Computed values

Compound; Space group; Theory; Volume [Å³ per atom]; experiment
MgIn2Te4; I-4; r2SCANh; 36.0; -
Ho2Al3Si2; C2/m; r2SCAN meta-GGA; 18.7; volume 18.62 Å³/atom (diffraction)
Ta3MoN2; P4mm; r2SCAN meta-GGA; 12.7; -
CuZn2AlTe4; I-42m; HSE06+D3; 26.9; -
Sr7BiW16O48; P1; r2SCAN+U; 14.3; -
Sn2GeO6; P4_2/mnm; r2SCAN meta-GGA; 11.1; -
Mo3P; C2/m; r2SCAN meta-GGA; 14.6; Mo3P (I-42m): volume 14.46 Å³/atom (173 K, diffraction)
ThCu4Zn2; I4/mmm; r2SCAN meta-GGA; 15.1; -
orthorhombic InS; Pnnm; r2SCAN+rVV10; 23.9; volume 23.29 Å³/atom (diffraction)
Y3Rh2Au3; P-62m; r2SCAN meta-GGA; 20.7; -
Y2RuAg; P4/mmm; r2SCAN meta-GGA; 21.8; -
In17CrMo3O36; P1; r2SCAN meta-GGA; 12.2; -
indium zinc sulfide; R3m; r2SCAN+rVV10; 22.7; volume 22.90 Å³/atom (diffraction)
tetragonal yttrium oxyfluoride; -; r2SCAN+rVV10; 13.2; YOF (R-3m): volume 13.10 Å³/atom (diffraction)
tetragonal strontium nickel tungstate; -; r2SCAN meta-GGA; 12.2; volume 12.22 Å³/atom (diffraction)
HoGa3; P63/mmc; r2SCAN meta-GGA; 18.7; HoGa3 (Pm-3m): volume 18.87 Å³/atom (diffraction)